titanium (R-3m); PW91 (remark: doubtful: it includes the strain energy of another functional's geometry); energy difference ΔE with respect to the P6/mmm phase 32.07 meV/atom
Ni2AuIn3 (Cmmm); PET-OMat-S (machine-learned potential); bulk elastic modulus 95 GPa
indium monosulfide (C2/m), (001)-plane biaxial strain: -1%; PBE+D3(BJ); average volume per atom 23.1 Å³ per atom [experiment: unstrained InS (Pnnm): volume = 23.29 Å³/atom (diffraction)]
Hf$_{3}$N$_{5}$Zr$_{2}$ (C2/m); r²SCAN; average volume per atom 11.7 Å³ per atom